Simulation summary

HSE06@PBE predicts that Ag6BiPS6 (R3) has a calculated electronic band gap of 1.9 eV.

mBEEF predicts that SnCu2BaGe (I4mm) ((001)-plane biaxial strain: +2.4%, cell clamped out of plane) has a calculated electronic band gap of 0.0 eV.

GW (G0W0 from r²SCAN) predicts that Ga2SeS (P2/m) has a calculated electronic band gap of 2.3 eV.

HSE06 hybrid DFT predicts that Al5Ag3IrRu (Cm) (fixed RuIrCu3Al5 cell) has a calculated electronic band gap of 0.0 eV.

SCAN gives TlZn7Ba2 (P-4m2) a calculated electronic band gap of 0.0 eV.

HSE06 hybrid DFT predicts that Au2Pd3Ti (Cmmm) has a calculated electronic band gap of 0.0 eV.

DFT-LDA gives NiLa2S4 (Fmmm) a calculated electronic band gap of 0.0 eV.

HSE06 hybrid DFT predicts that AgTa (P4/nmm) (fixed TaPd cell) has a calculated electronic band gap of 0.0 eV.

HSE06 hybrid DFT predicts that scheelite-type LuAsO4 (fixed LuVO4 cell) has a calculated electronic band gap of 5.7 eV.

As measured, Mn2O3 (ζ, perovskite, P-1) has a band gap of 0.45 eV (direct). MGGAC gives Mn2O3 (R-3) a calculated electronic band gap of 0.0 eV.

PBEsol+D3(BJ) gives BiF3 (P63/mmc) (P = 7.5 GPa) a calculated electronic band gap of 5.4 eV.

Experiment gives unstrained AlRhU (P-62m) a band gap of 0 eV (a metal, no gap). HSE06 hybrid DFT gives AlRhU (P-62m) (+2.25% axial strain along [0001] at fixed cross-section) a calculated electronic band gap of 0.0 eV.

evGW@r²SCAN gives C4H6N2Te2Si (Pmmn) (P = 1 GPa) a calculated electronic band gap of 5.4 eV.

HISS+SOC predicts that W3Si2 (P4/mbm) ((001)-plane biaxial strain: -2%) has a calculated electronic band gap of 0.0 eV.

HSE06 hybrid DFT gives Al3Zr2Hf2 (P6/mmm) ((0001)-plane biaxial strain: +2%) a calculated electronic band gap of 0.0 eV.

HSE06+D3 predicts that W2SSe2Te (P3m1) ((0001)-plane biaxial strain: +1.6%, cell clamped out of plane) has a calculated electronic band gap of 0.8 eV.

DFT (PBEsol) predicts that TaNa2CsSe4 (I-42m) has a calculated electronic band gap of 2.0 eV.

HSE06 hybrid DFT gives MoSrS4 (I41/amd) a calculated electronic band gap of 1.8 eV.

r2SCAN meta-GGA predicts that GaZnNi4Hf2 (P-31m) has a calculated electronic band gap of 0.0 eV.

HSE06+D3 gives C2H5F6N2Bi (P21/c) (fixed C2H5F6N2Sb cell) a calculated electronic band gap of 4.7 eV.

DFT (PBEsol) gives Al3In4P5As2 (R3m) (uniaxial strain ∥ [11-20]: +1%) a calculated electronic band gap of 0.8 eV.

DFT-LDA gives NiBaTe2O8 (R-3) a calculated electronic band gap of 0.0 eV.

WC predicts that Ni2PtCo (I-4m2) has a calculated electronic band gap of 0.0 eV.

DD-r²SCANH predicts that C6H4BCl3N2Te (C2/m) has a calculated electronic band gap of 2.8 eV.